Simulation summary

Compound & Space group & System & Functional & Remark & Result & observed \\
\hline
tetragonal ZnSnO2 & P4mm, no. 99 & - & DFT (LDA) & doubtful & mh* (harmonic average over directions) 1.074 m_e & - \\
orthorhombic ordered Hf0.75Zr0.25O2 & Pmm2, no. 25 & - & HSE03 & - & calculated direct band gap 5.968 eV & - \\
orthorhombic ordered TaSi0.5Ge0.5 & Pmm2, no. 25 & - & PET-OMAD-S (machine-learned potential) & - & ΔEf -0.3 eV/atom & - \\
rhombohedral Ti2CSi & R-3m, no. 166 & +1.6% biaxial strain parallel to (0001) & DFT-PBEsol & - & density of states within about 0.2 eV of the Fermi energy 0.477 states/eV per atom; mean magnitude of the group velocity on the Fermi surface 4.068 10⁵ m/s; E(ε) − E(0) 5.483 meV atom⁻¹; direction-averaged in-plane stress σip (positive for tension) 4.864 GPa & - \\
Cd2ZnSe3 & I-4m2 & - & DFT-r2SCAN & - & stiffness matrix element C33 73.28 GPa; stiffness matrix element C44 26.35 GPa; isotropic Poisson ratio (VRH) 0.347; polycrystalline P-wave velocity 3.850 km s⁻¹; vt (polycrystal) 1.864 km s⁻¹; elastic Debye temperature θD 208.9 K & - \\
trigonal In2Ga6Se5S3 & P3m1, no. 156 & - & PBE+D3(BJ) & - & volume 25 Å3/atom & - \\
tetragonal AgLiZnS2 & I-4m2, no. 119 & - & WC & - & ΔEf -0.5 eV/atom & - \\
monoclinic tellurium & C2/m, no. 12 & - & DFT (LDA) & doubtful: the k-mesh, or the interpolation on it, may be too coarse & density of states within about 0.2 eV of the Fermi energy 0.450 states/eV per atom; mean magnitude of the group velocity on the Fermi surface 7.327 10⁵ m/s & - \\
monoclinic Ca2TiTeO6 & C2/m, no. 12 & - & r2SCAN+rVV10 & - & calculated direct band gap 1.305 eV & - \\
orthorhombic Cs2Sn2Br3I3 & Pmmm, no. 47 & +0.75% biaxial strain parallel to (001) & DFT-PBE & - & direction-averaged in-plane stress σip (positive for tension) 0.324 GPa & - \\
orthorhombic ordered Sn0.75Ge0.25O2 & Cmmm, no. 65 & - & DFT-PBE & - & E − E(Pmm2 ordering) -10.91 meV atom⁻¹ & - \\
trigonal B4N3P & P3m1, no. 156 & - & DFT-PBEsol & - & density of states within about 0.2 eV of the Fermi energy 0.079 states/eV per atom; isotropic shear modulus μ (Hill approximation) 236.7 GPa; Hill-averaged Young's modulus 544.7 GPa; stiffness matrix element C11 507.2 GPa; stiffness matrix element C12 16.73 GPa; stiffness matrix element C13 157.9 GPa & - \\
orthorhombic Ta3WSi8 & Immm, no. 71 & - & DFT-r2SCAN & doubtful: it includes the strain energy of another functional's geometry & ΔEf -0.4 eV/atom & - \\
Mg2ZnCdO4 & P-4m2 & - & PBE+D3 & doubtful & mh* (harmonic average over directions) 0.743 m_e & - \\
In3Ga2AsN6 & P3m1 & - & DFT-PBE & - & volume 14 Å3/atom & - \\
orthorhombic manganese silicon nitride & Pna2_1, no. 33 & nonmagnetic calculation & DFT-PBEsol & - & volume 9 Å3/atom & MnSiN2 (Pna21): volume 10.83 Å³/atom (diffraction) \\
tetragonal zinc monoxide & P4/mmm, no. 123 & - & rVV10 & - & volume 14 Å3/atom & ZnO (P63mc): volume 11.80 Å³/atom (diffraction) \\
Ag2TaNbO6 & R-3 & - & DFT-PBEsol & - & mh* (harmonic average over directions) 1.831 m_e & - \\
WVSb2 & P-6m2 & - & MACE-MPA-0 (machine-learned potential) & doubtful: it relaxed to a cell whose proportions differ from the given one's by over 8% & isotropic shear modulus μ (Hill approximation) 45.70 GPa; Hill-averaged Young's modulus 118.2 GPa; stiffness matrix element C11 138.4 GPa; stiffness matrix element C12 43.96 GPa; stiffness matrix element C13 97.77 GPa; stiffness matrix element C33 146.4 GPa & - \\
LaYTi2O6 & P4/mmm & on the lattice of LaYAl2O6 & DFT-PBE & - & calculated energy band gap 0.0 eV & - \\
tetragonal FeCoNi & I4mm, no. 107 & - & DFT-PBEsol & doubtful: it includes the strain energy of another functional's geometry & ΔEf 0.0 eV/atom & - \\
gallium monosulfide & - & 2D sheet & DFT-PBEsol & - & in-plane ⟨Y2D⟩ 81.65 N/m & - \\
trigonal ordered Hg0.5Zn0.5S & P-3m1, no. 164 & - & DFT (LDA) & - & calculated direct band gap 0.452 eV & - \\
tetragonal vanadium(II) oxide & I4/mmm, no. 139 & pressure: 8 GPa & rSCAN & - & volume 10 Å3/atom & VO (Fm-3m) at ambient pressure: volume 8.74 Å³/atom (diffraction) \\